First-principles data

formula, symmetry, case, theory, remark, result, measured
Au5Ni4 intermetallic, No. 12, magnetic ordering: ferromagnetic, GGA-PBEsol, -, unit-cell parameter a 8.758 angstrom; cell length b 3.683 angstrom; unit-cell parameter c 8.293 angstrom; density 15.94 g/cm^3; mean nearest-neighbor separation 2.642 angstrom; β (conventional cell) 108.2 degrees, -
perovskite-type SmRh3B, -, -, GGA-PBEsol, -, unit-cell parameter a 4.179 angstrom; density 10.69 g/cm^3; mean nearest-neighbor separation 2.263 angstrom, a = 4.195 Å (diffraction)
C28H30O2S2, No. 2, -, HSE06+D3, -, unit-cell parameter a 4.999 angstrom; cell length b 7.998 angstrom; unit-cell parameter c 15.20 angstrom; density 1.305 g/cm^3; mean nearest-neighbor separation 1.166 angstrom; minimum first-shell coordination distance d_min of O 1.216 angstrom, "a = 5.118, b = 7.873, c = 15.815 Å (single crystal, 293 K, single-crystal X-ray diffraction, on the paper's own axes)"
Ag2InGaGeO6, No. 5, -, r2SCAN meta-GGA, -, unit-cell parameter a 5.259 angstrom; cell length b 9.145 angstrom; unit-cell parameter c 6.323 angstrom; density 6.298 g/cm^3; mean nearest-neighbor separation 1.978 angstrom; β (conventional cell) 99.39 degrees, -
ZrPtAl intermetallic, No. 189, under uniaxial strain of -2% in the [1-100] direction, r2SCAN meta-GGA, -, unit-cell parameter a 6.718 angstrom; unit-cell parameter c 4.030 angstrom; density 9.825 g/cm^3; mean nearest-neighbor separation 2.659 angstrom; minimum first-shell coordination distance d_min of Al 2.578 angstrom; longest Al bond length in the first coordination shell 3.183 angstrom, -
ytterbium indium oxide YbIn2O4, No. 12, -, r2SCAN meta-GGA, -, unit-cell parameter a 6.243 angstrom; cell length b 3.606 angstrom; unit-cell parameter c 9.226 angstrom; density 7.659 g/cm^3; mean nearest-neighbor separation 2.085 angstrom; β (conventional cell) 103.0 degrees, -
Pb6S5Se, C2/m, +0.8% uniaxial strain along [100], HSE06 hybrid DFT, -, unit-cell parameter a 7.405 angstrom; cell length b 12.72 angstrom; unit-cell parameter c 7.329 angstrom; density 7.569 g/cm^3; mean nearest-neighbor separation 2.978 angstrom; minimum first-shell coordination distance d_min of Se 3.047 angstrom, -
SrAuAg, C2/m, -, GGA-PBEsol, -, unit-cell parameter a 10.96 angstrom; cell length b 4.733 angstrom; unit-cell parameter c 7.490 angstrom; density 9.023 g/cm^3; mean nearest-neighbor separation 2.915 angstrom; β (conventional cell) 132.0 degrees, -
C6H5BrN2, No. 2, 1 GPa, HSE06+D3, -, unit-cell parameter a 6.296 angstrom; cell length b 7.479 angstrom; unit-cell parameter c 8.073 angstrom; density 1.892 g/cm^3; mean nearest-neighbor separation 1.181 angstrom; minimum first-shell coordination distance d_min of Br 2.069 angstrom, -
vanadium molybdenum oxide V2MoO8, No. 12, 4 GPa, r2SCAN meta-GGA, -, unit-cell parameter a 19.06 angstrom; cell length b 3.689 angstrom; unit-cell parameter c 3.818 angstrom; density 4.031 g/cm^3; mean nearest-neighbor separation 1.754 angstrom; minimum first-shell coordination distance d_min of Mo 1.844 angstrom, -
silver gold mercury sulfide AgAu3Hg4S4, No. 2, +3% (100) biaxial strain, HSE06 hybrid DFT, -, unit-cell parameter a 6.460 angstrom; cell length b 7.254 angstrom; unit-cell parameter c 7.827 angstrom; density 8.301 g/cm^3; mean nearest-neighbor separation 2.363 angstrom; minimum first-shell coordination distance d_min of Hg 2.421 angstrom, -
Li2MoTe4, I-42m, at 4 GPa, r2SCAN+rVV10, -, unit-cell parameter a 6.040 angstrom; unit-cell parameter c 10.41 angstrom; density 5.426 g/cm^3; mean nearest-neighbor separation 2.559 angstrom; minimum first-shell coordination distance d_min of Mo 2.530 angstrom; longest Mo bond length in the first coordination shell 2.530 angstrom, -
VMnIrRh intermetallic, No. 47, -, GGA-PBEsol, doubtful, unit-cell parameter a 3.622 angstrom; cell length b 3.769 angstrom; unit-cell parameter c 3.785 angstrom; density 12.89 g/cm^3; mean nearest-neighbor separation 2.614 angstrom, -
PbGeSeO6, P312, -1.5% uniaxial strain along [0001], HSE06 hybrid DFT, -, unit-cell parameter a 4.924 angstrom; unit-cell parameter c 5.434 angstrom; density 6.619 g/cm^3; mean nearest-neighbor separation 1.890 angstrom; minimum first-shell coordination distance d_min of Pb 2.537 angstrom; longest Pb bond length in the first coordination shell 2.537 angstrom, -
hafnium zinc gallium nitride Hf4ZnGaN2, No. 187, under uniaxial strain of +1% in the [11-20] direction, r2SCAN meta-GGA, -, unit-cell parameter a 3.213 angstrom; unit-cell parameter c 13.72 angstrom; density 11.80 g/cm^3; mean nearest-neighbor separation 2.386 angstrom; minimum first-shell coordination distance d_min of N 2.218 angstrom; longest N bond length in the first coordination shell 2.248 angstrom, -
strontium palladium oxide Sr2PdO3, No. 71, -, r2SCAN meta-GGA, -, unit-cell parameter a 3.540 angstrom; cell length b 4.005 angstrom; unit-cell parameter c 12.82 angstrom; density 6.022 g/cm^3; mean nearest-neighbor separation 2.176 angstrom, "a = 3.978, b = 3.531, c = 12.824 Å (orthorhombic Sr2CuO3 type, 295 K, powder XRD, on the paper's own axes), density 6.06 g/cm³ (X-ray density, X-ray powder diffraction)"
yttrium tungsten nitride YWN3, No. 12, -, HSE06 hybrid DFT, -, unit-cell parameter a 13.69 angstrom; cell length b 3.541 angstrom; unit-cell parameter c 5.900 angstrom; density 7.316 g/cm^3; mean nearest-neighbor separation 1.945 angstrom; β (conventional cell) 92.90 degrees, -
nickel silver indium antimonide Ni3Ag6InSb, No. 8, under uniaxial strain of +0.5% in the [010] direction, r2SCAN meta-GGA, -, unit-cell parameter a 8.627 angstrom; cell length b 4.082 angstrom; unit-cell parameter c 10.62 angstrom; density 9.894 g/cm^3; mean nearest-neighbor separation 2.736 angstrom; minimum first-shell coordination distance d_min of Ni 2.713 angstrom, -
CaO, Pm-3m, at 6 GPa, HSE06 hybrid DFT, -, unit-cell parameter a 2.870 angstrom; density 3.940 g/cm^3; mean nearest-neighbor separation 2.485 angstrom; minimum first-shell coordination distance d_min of Ca 2.485 angstrom; longest Ca bond length in the first coordination shell 2.485 angstrom; volume change -4.519 %, CaO (Fm-3m) at ambient pressure: density 3.3 g/cm³ (298 K)
Rh5Ni2 intermetallic, No. 139, 2 GPa, GGA-PBEsol, -, unit-cell parameter a 2.651 angstrom; unit-cell parameter c 25.01 angstrom; density 11.94 g/cm^3; mean nearest-neighbor separation 2.554 angstrom; minimum first-shell coordination distance d_min of Rh 2.537 angstrom; longest Rh bond length in the first coordination shell 2.669 angstrom, -
V7Mo2, C2/m, +1.5% biaxial strain in the (100) plane, r2SCAN meta-GGA, -, unit-cell parameter a 9.406 angstrom; cell length b 3.074 angstrom; unit-cell parameter c 9.208 angstrom; density 7.220 g/cm^3; mean nearest-neighbor separation 2.602 angstrom; minimum first-shell coordination distance d_min of Mo 2.587 angstrom, -
VTi2Si3C6, P3m1, -, r2SCAN meta-GGA, -, unit-cell parameter a 3.166 angstrom; unit-cell parameter c 15.85 angstrom; density 3.658 g/cm^3; mean nearest-neighbor separation 1.922 angstrom; minimum first-shell coordination distance d_min of Si 1.885 angstrom; longest Si bond length in the first coordination shell 1.922 angstrom, -
La2GaAl2Sn intermetallic, No. 187, "P-6m2-ordered, unlike-pair fraction 25%", r2SCAN meta-GGA, -, unit-cell parameter a 4.462 angstrom; unit-cell parameter c 8.954 angstrom; density 5.595 g/cm^3; mean nearest-neighbor separation 2.840 angstrom, -
C8H7BrO2Ru, No. 2, -, r2SCAN+D3(BJ), -, unit-cell parameter a 6.741 angstrom; cell length b 7.476 angstrom; unit-cell parameter c 9.597 angstrom; density 2.331 g/cm^3; mean nearest-neighbor separation 1.232 angstrom; minimum first-shell coordination distance d_min of H 1.077 angstrom, "a = 6.108, b = 6.854, c = 11.658 Å (single crystal, 150 K, single-crystal X-ray diffraction, on the paper's own axes)"
K2CeAg2S4, C2/m, -, r2SCAN meta-GGA, -, unit-cell parameter a 14.95 angstrom; cell length b 4.130 angstrom; unit-cell parameter c 7.649 angstrom; density 4.229 g/cm^3; mean nearest-neighbor separation 2.719 angstrom; β (conventional cell) 110.7 degrees, -
CsKPdSe2, Imm2, -, HSE06 hybrid DFT, -, unit-cell parameter a 3.821 angstrom; cell length b 7.761 angstrom; unit-cell parameter c 10.29 angstrom; density 4.750 g/cm^3; mean nearest-neighbor separation 2.905 angstrom, -
silicon ditelluride (SiTe2), No. 14, -, r2SCAN+D3(BJ), -, unit-cell parameter a 6.741 angstrom; cell length b 9.160 angstrom; unit-cell parameter c 6.629 angstrom; density 4.657 g/cm^3; mean nearest-neighbor separation 2.515 angstrom; β (conventional cell) 99.25 degrees, SiTe2 (phase not stated): density 4.39 g/cm³
Nb4Sn3 intermetallic, No. 139, -, r2SCAN meta-GGA, -, unit-cell parameter a 3.604 angstrom; unit-cell parameter c 21.14 angstrom; density 8.803 g/cm^3; mean nearest-neighbor separation 2.928 angstrom, -
tetrabromomethane (CBr4), No. 121, -, HSE06+D3, -, unit-cell parameter a 6.003 angstrom; unit-cell parameter c 9.298 angstrom; density 3.287 g/cm^3; mean nearest-neighbor separation 1.931 angstrom; minimum first-shell coordination distance d_min of Br 1.931 angstrom; longest Br bond length in the first coordination shell 1.931 angstrom, CBr4 (C2/c): density 3.42 g/cm³
Ti5Co4Cu intermetallic, No. 123, -, GGA-PBEsol, -, unit-cell parameter a 2.928 angstrom; unit-cell parameter c 15.04 angstrom; density 6.937 g/cm^3; mean nearest-neighbor separation 2.546 angstrom, -
Ni4Mn3Fe intermetallic, No. 139, -, GGA-PBEsol, -, unit-cell parameter a 5.323 angstrom; unit-cell parameter c 6.501 angstrom; density 8.212 g/cm^3; mean nearest-neighbor separation 2.487 angstrom, -
Ru7Pt intermetallic, No. 42, under uniaxial strain of +2% in the [010] direction, r2SCAN meta-GGA, -, unit-cell parameter a 5.410 angstrom; cell length b 8.770 angstrom; unit-cell parameter c 9.374 angstrom; density 13.48 g/cm^3; mean nearest-neighbor separation 2.674 angstrom; minimum first-shell coordination distance d_min of Ru 2.666 angstrom, -